Simulation summary

the Pt (001) surface (15.7 Å thick) was studied in PBEsol, where its E$_{vac}$ − E$_F$ equals 5.79 eV. As measured, Pt (fcc, Fm-3m) has a work function of 5.32 eV.
Within AM05, the CsCl-type RuAl (110) surface (10.5 Å thick) is found to have an E$_{vac}$ − E$_F$ of 4.57 eV.
The (100) surface of NbNiAl2 (I-4m2) (5.7 Å film) was studied in PBEsol, where its E$_{vac}$ − E$_F$ equals 4.27 eV.
Within PBEsol, the FeSb$_2$ (001) surface (Pnnm, orthorhombic) (7.8 Å thick) (remark: doubtful) is found to have an E$_{vac}$ − E$_F$ of 4.36 eV.
A (10-10) film of Ta2WN3 (about 9 Å thick (on the ordered crystal's own axes), with P for the outermost N) was studied in PBEsol, where its E$_{vac}$ − E$_F$ equals 4.89 eV.
Within PW91, a thin film exposing the (110) face of PtAu (t$_{film}$ ≈ 12 Å, surface ∥ parent {100}_cubic, outermost Au → Ag) is found to have an E$_{vac}$ − E$_F$ of 5.09 eV.
the pyrite-type PdAs$_2$ (001) surface (8.9 Å thick) was studied in LDA, where its E$_{vac}$ − E$_F$ equals 5.13 eV.
Within PBEsol, the Mn$_2$AlB$_2$ MAB phase (100) surface (7.2 Å thick) is found to have an E$_{vac}$ − E$_F$ of 4.61 eV.
the Au (311) surface (11.1 Å thick) was studied in PBEsol, where its E$_{vac}$ − E$_F$ equals 5.16 eV. In the lab, Au (Fm-3m) shows a work function of 5.1 eV (approximate value).
Within LDA, the ThS (110) surface (Fm$\bar{3}$m, cubic) (8.0 Å thick) is found to have an E$_{vac}$ − E$_F$ of 3.31 eV. Experiment gives ThS (Fm-3m) a work function of 3.4 eV (Richardson value, A = 100 A/cm2K2, thermionic emission).
An atomically thin sheet of GeSb$_2$Se$_4$ (R3m, rhombohedral) (2-layer) was studied in revPBE (remark: doubtful), where its E$_{vac}$ − E$_F$ equals 4.53 eV.
The (10-10) surface of delta′-NbN (P63/mmc) (5.2 Å film) was studied in PBEsol, where its E$_{vac}$ − E$_F$ equals 3.57 eV. As measured, NbN (phase not stated) has a work function of 3.92 eV.
Within r2SCAN, an atomically thin sheet of TiSnSe$_4$ is found to have an E$_{vac}$ − E$_F$ of 5.84 eV.
the Pd (111) surface (18.2 Å thick) was studied in r2SCAN, where its E$_{vac}$ − E$_F$ equals 5.21 eV. Measurements on the (111) surface of Pd (Fm-3m) find a work function of 5.55 eV ((111) face).
Within PBE, the hcp Sc (0001) surface (20.6 Å thick) is found to have an E$_{vac}$ − E$_F$ of 3.46 eV. In experiments on Sc (P63/mmc), the work function is 3.6 eV.
the NbWMo$_2$ (010) surface (Cmmm, orthorhombic) (9.0 Å thick) was studied in PBEsol, where its E$_{vac}$ − E$_F$ equals 4.68 eV.
Within PBE+D3(BJ), an atomically thin sheet of 1T-Nb$_2$CS$_2$ (3-layer) is found to have an E$_{vac}$ − E$_F$ of 5.55 eV.
Within r2SCAN, a thin film exposing the (001) face of Ag (t ≈ 12 Å, outermost Ag atoms replaced with Pt) is found to have an E$_{vac}$ − E$_F$ of 5.83 eV.
An atomically thin sheet of MnNiSe$_2$ (R3m, rhombohedral) (1-layer) was studied in rev-vdW-DF2 (remark: doubtful), where its E$_{vac}$ − E$_F$ equals 4.65 eV.
A (111) film of Ni3Ga (about 8 Å thick, with Ge for the outermost Ga) was studied in RPBE, where its E$_{vac}$ − E$_F$ equals 4.34 eV.
Within PBEsol, the WMoSi$_4$ (010) surface (Cmmm, orthorhombic) (11.7 Å thick) is found to have an E$_{vac}$ − E$_F$ of 4.49 eV.
The (010) surface of Ti2HfCN2 (Imm2) (4.3 Å film) was studied in BLYP, where its E$_{vac}$ − E$_F$ equals 2.24 eV.
Within PBEsol, a chlorine atom occupying a tellurium lattice site (ClTe) in a sheet of HfSeTe (14.3% Cl-doped) (remark: doubtful) is found to have an E$_{vac}$ − E$_F$ of 4.66 eV.
the pyrite-type RhTe$_2$ (001) surface (6.4 Å thick) was studied in PBEsol, where its E$_{vac}$ − E$_F$ equals 4.62 eV.